DFT results

Crystal & Symmetry & Case & Theory & Remark & Formation energy per atom [eV atom⁻¹] & lab value \\
\hline
hexagonal TiNbIr₂SiGe & P6̄m2, no. 187 & superlattice, 2/2 stacking & GGA-PBEsol & doubtful: the cell's symmetry or starting geometry may have kept it from a lower structure & -0.77 & - \\
Ta2VFe & P4/mmm & - & r²SCAN & doubtful & -0.05 & - \\
monoclinic Zn₂InGaP₂O₂ & Pm, no. 6 & superlattice, 2/2 stacking & r²SCAN & - & -0.87 & - \\
CsKCAs2 & Cm & 1 + 1 superlattice & r2SCAN+D3(BJ) & - & -0.11 & - \\
Zr3GaN & Cmcm & - & HSE & doubtful: it includes the strain energy of another functional's geometry & -1.19 & - \\
orthorhombic SrCo₂Ga₂ & Fddd, no. 70 & - & r²SCAN & - & -0.14 & - \\
trigonal BaGaSb & P3m1, no. 156 & - & WC & doubtful: it includes the strain energy of another functional's geometry & -0.71 & - \\
rhombohedral Hf₃Nb₃Sn₂ & R3̄, no. 148 & superlattice, 2/2 stacking & PET-OMat-S (machine-learned potential) & - & -0.20 & - \\
trigonal Ba₂AlGaSn₂H₂ & P3m1, no. 156 & superlattice, 1/1 stacking & HSE & - & -0.58 & - \\
hexagonal PuGa₂ & P6/mmm, no. 191 & - & GGA-PBEsol & - & -0.48 & formation enthalpy = -189.9 kJ/mol, or -0.6562 eV/atom (solution calorimetry) \\
cubic NaSrSb & F4̄3m, no. 216 & - & r²SCAN & - & -0.98 & - \\
rhombohedral TiGaRuIr & R3̄m, no. 166 & superlattice, 4/4 stacking & HSE & doubtful: it includes the strain energy of another functional's geometry & -0.90 & - \\
TiTaBi & P4/nmm & - & rev-vdW-DF2 & doubtful: it includes the strain energy of another functional's geometry & 0.09 & - \\
orthorhombic Ta₅VPdAu & Pmm2, no. 25 & superlattice, 1/1 stacking & PET-OMat-S (machine-learned potential) & - & -0.07 & - \\
tetragonal Mg₂LiY & P4/mmm, no. 123 & superlattice, 3/3 stacking & r²SCAN & - & -0.07 & - \\
monoclinic CsCu₂Cl₂I & P2₁/m, no. 11 & - & DFT-LDA & doubtful: it includes the strain energy of another functional's geometry & -1.06 & - \\
In4HgSeTeS & Pm & 2 + 2 superlattice & PET-MAD-S 1.6 (machine-learned potential) & - & -0.38 & - \\
monoclinic Ta₂NbMo₃ & C2/m, no. 12 & - & GGA-PBEsol & - & -0.11 & - \\
orthorhombic Cr₄CoNiB₄ & Pmmm, no. 47 & superlattice, 1/1 stacking & MACE-MPA-0 (machine-learned potential) & - & -0.37 & - \\
Ti₂SnC MAX phase & - & - & DFT-LDA & doubtful: it includes the strain energy of another functional's geometry & -0.82 & - \\
trigonal BaSrAu₂As₂ & P3̄m1, no. 164 & superlattice, 1/1 stacking & GGA-PBEsol & - & -0.94 & - \\
TiPt2Se3S3 & R-3 & 2 + 2 superlattice & r2SCAN+D3(BJ) & - & -0.73 & - \\
orthorhombic Ti₃Sn & Cmcm, no. 63 & - & r2SCAN+SOC & doubtful: it includes the strain energy of another functional's geometry & -0.34 & - \\
tetragonal NiPdAl & P4/mbm, no. 127 & superlattice, 1/1 stacking & vdW-DF-C09 & doubtful: it includes the strain energy of another functional's geometry & -0.37 & - \\
hexagonal AgIn₂ & P6₃/mmc, no. 194 & - & r²SCAN & - & 0.00 & - \\
NbPd2 & Immm & - & TPSS & - & -0.44 & - \\
CaF2-type NiSi₂ & - & - & GGA-PBEsol & - & -0.45 & formation enthalpy = -87 kJ/mol \\
orthorhombic CdSnSe & Cmme, no. 67 & - & PET-OMat-S (machine-learned potential) & - & -0.23 & - \\
NiAu2Zn & P4/mmm & - & rSCAN & doubtful: it includes the strain energy of another functional's geometry & -0.13 & - \\
tetragonal ordered Co₃Al₀.₅Ga₀.₅ & P4/mmm, no. 123 & superlattice, 1/1 stacking & r²SCAN & doubtful & -0.14 & - \\
cubic Ba₂FeRuO₆ & Fm3̄m, no. 225 & - & LAK & doubtful: it includes the strain energy of another functional's geometry & -2.29 & - \\
tetragonal MnPtNi₆ & P4/mmm, no. 123 & superlattice, 1/1 stacking & r²SCAN & doubtful & -0.13 & - \\